Calculated properties

formula	space group	case	observed	functional	remark	cell volume per atom [A^3/atom]
ZrSn2GeO8	Cmm2	-	-	LDA+U	-	12
Ba$_{2}$TiSnO$_{6}$	Fm$\bar{3}$m, cubic	-	-	DFT (PBE)	-	14
ordered Sn$_{0.5}$Ge$_{0.25}$Si$_{0.25}$	Pmm2, orthorhombic	-0.5% axial strain in the [001] direction	-	GFN1-xTB (tight binding)	-	28
TiO2	P3221	+1.6% uniaxial strain along [1-100]	unstrained TiO2 (P42/mnm): volume = 10.39 Å³/atom (diffraction)	DFT (PBEsol)	-	20
ScNbGa$_{2}$	Pmm2, orthorhombic	-	-	DFT (PBEsol)	-	18
InAlAsSb	Pmm2	+1.2% uniaxial strain along [001]	-	SCAN	-	29
BaLaLi10	Pmmm	-	-	DFT (PBE)	-	26
ordered GeZr$_{0.5}$Ti$_{0.5}$O$_{3}$	I4mm, tetragonal	under an applied pressure of 5 GPa	-	MACE-MPA-0 (machine-learned potential)	-	13
TiSiO$_{4}$	Cmmm, orthorhombic	biaxially strained by -0.8% in the (010) plane	-	PET-OMat-S (machine-learned potential)	-	9
WIrCoAl	P4mm	-	-	DFT (PBEsol)	-	13
Cd$_{4}$Hg$_{2}$SSe$_{5}$	P3m1, trigonal	-1% axial strain in the [0001] direction	-	r2SCAN meta-GGA	-	28
ordered Sc$_{0.5}$Ga$_{0.5}$N	P4/mmm, tetragonal	-1.6% axial strain in the [100] direction	-	r2SCAN meta-GGA	-	10
Co$_{6}$PtPd	P4/mmm, tetragonal	-	-	EAM (force field)	-	12
ordered LaAg$_{2}$Mg$_{0.5}$Cd$_{0.5}$	P4/mmm, tetragonal	-	-	PET-MAD-S 1.6 (machine-learned potential)	-	23
NbReMo$_{2}$Se$_{8}$	Imm2, orthorhombic	-	-	PBE+D3(BJ)	-	20
KAlRu$_{2}$O$_{6}$	Imm2, orthorhombic	biaxially strained by -0.5% in the (001) plane	-	MACE-MPA-0 (machine-learned potential)	-	11
face-centered cubic Rh	-	-	volume = 13.75 Å³/atom (diffraction)	DFT (PBE)	-	14
NaC	I41/acd	-	volume = 17.13 Å³/atom (diffraction)	DFT-LDA	-	17
RuV2WO10	Pmn21	+2% biaxial strain in the (001) plane	-	DFT (PBE)	-	16
In2GaAlSb4	P-42m	-	-	AM05	-	32
HfTi$_{2}$V$_{3}$N$_{6}$	C2/m, monoclinic	-1% axial strain in the [001] direction	-	DFT (PBEsol)	-	9
layered LiNiO2	R-3m	-	-	DFT (PBE)	-	9
W$_{3}$Ta$_{3}$PtAg	Pmmm, orthorhombic	-	-	EAM (force field)	doubtful: it relaxed to a cell whose proportions differ from the given one's by over 8%	17
V$_{3}$W$_{4}$N$_{7}$	P3m1, trigonal	-0.8% axial strain in the [0001] direction	-	DFT (PBEsol)	-	9